{"formula": "ordered Hg0.5Cd0.5S0.5Te0.5", "sg": "R3m, rhombohedral", "case": "neutral antisite Cd on the Hg sublattice (CdHg), 28-atom cell", "xc": "B3LYP", "remark": "doubtful: the run may have ended in a false, metastable or unconverged electronic or spin state", "calculated widest gap in the density of states around EF [eV]": 0.476, "calculated HOMO-LUMO gap [eV]": 0.476}
{"formula": "β-bismuth orthotantalate", "case": "Zn atom occupying a Ta lattice site (ZnTa) (site 1 of 2), 1 in 4", "xc": "HSE06", "calculated widest gap in the density of states around EF [eV]": 1.915, "calculated HOMO-LUMO gap [eV]": 0.953, "net spin magnetization integrated over the cell [μB]": 1, "maximum site-projected spin moment [μB]": 0.178, "lab value": "undoped BiTaO4 (P-1): band gap 2.77 eV (powder, UV-visible diffuse reflectance)"}
{"formula": "half-Heusler PtTiGe", "sg": "F-43m, cubic", "case": "Sc atom occupying a Ge lattice site (ScGe), 1 in 8", "xc": "MVS", "calculated widest gap in the density of states around EF [eV]": 0.450, "calculated HOMO-LUMO gap [eV]": 0.000}
{"formula": "Cd3Zn5S5Se3", "sg": "Pm", "case": "Hg substituting for Zn (site 3 of 5), 1 in 10", "xc": "r²SCAN", "calculated widest gap in the density of states around EF [eV]": 1.410, "calculated HOMO-LUMO gap [eV]": 1.410}
{"formula": "Ga2SSeTe", "sg": "Cc, monoclinic", "xc": "SCAN+rVV10", "calculated widest gap in the density of states around EF [eV]": 1.870, "calculated HOMO-LUMO gap [eV]": 1.870}
{"formula": "AuBa2N", "sg": "R-3m, rhombohedral", "xc": "HSE06", "calculated widest gap in the density of states around EF [eV]": 1.204, "calculated HOMO-LUMO gap [eV]": 1.204}
{"formula": "K2LiAs", "sg": "Cmcm", "xc": "GAM", "calculated widest gap in the density of states around EF [eV]": 0.344, "calculated HOMO-LUMO gap [eV]": 0.344}
{"formula": "SnPb5Te6", "sg": "P-3m1, trigonal", "xc": "HSE06", "calculated widest gap in the density of states around EF [eV]": 1.029, "calculated HOMO-LUMO gap [eV]": 1.029}
{"formula": "Cu3AsS4", "sg": "Pmn21", "xc": "LDA", "calculated widest gap in the density of states around EF [eV]": 0.865, "calculated HOMO-LUMO gap [eV]": 0.053, "lab value": "band gap 1.24 eV"}
{"formula": "Y2HfO5", "sg": "C2/c", "case": "neutral Hf vacancy, 32-atom cell", "xc": "LC-ωPBE", "remark": "doubtful: the cell, or its vacuum, may be too small for this result", "calculated widest gap in the density of states around EF [eV]": 7.875, "calculated HOMO-LUMO gap [eV]": 7.875, "net spin magnetization integrated over the cell [μB]": 2, "maximum site-projected spin moment [μB]": 0.849}
{"formula": "TaLa2KO6", "sg": "R3, rhombohedral", "xc": "LDA", "calculated widest gap in the density of states around EF [eV]": 3.638, "calculated HOMO-LUMO gap [eV]": 3.638}
{"formula": "CdCaK2Sb2", "sg": "P-4m2, tetragonal", "xc": "TM", "calculated widest gap in the density of states around EF [eV]": 0.856, "calculated HOMO-LUMO gap [eV]": 0.856}
{"formula": "CrMgRbF6", "sg": "P312, trigonal", "xc": "PBE0-1/3", "calculated widest gap in the density of states around EF [eV]": 8.233, "calculated HOMO-LUMO gap [eV]": 8.233, "maximum site-projected spin moment [μB]": 2.603}
{"formula": "ordered W0.25Mo0.75Se0.5Te1.5", "sg": "Cm, monoclinic", "case": "neutral antisite W on the Mo sublattice (WMo) (site 2 of 3), 24-atom cell", "xc": "HSE06", "calculated widest gap in the density of states around EF [eV]": 1.007, "calculated HOMO-LUMO gap [eV]": 1.007}
{"formula": "SnCoF6", "sg": "R-3, rhombohedral", "case": "Fe atom occupying a Co lattice site (FeCo), 1 in 4", "xc": "HSE06", "remark": "doubtful", "calculated widest gap in the density of states around EF [eV]": 2.126}
{"formula": "Cs2BrClF2", "sg": "I4mm, tetragonal", "case": "neutral Cs vacancy (VCs) (site 2 of 2), 30-atom cell", "xc": "r2SCAN+D3(BJ)-ATM", "calculated widest gap in the density of states around EF [eV]": 3.283, "calculated HOMO-LUMO gap [eV]": 0.000}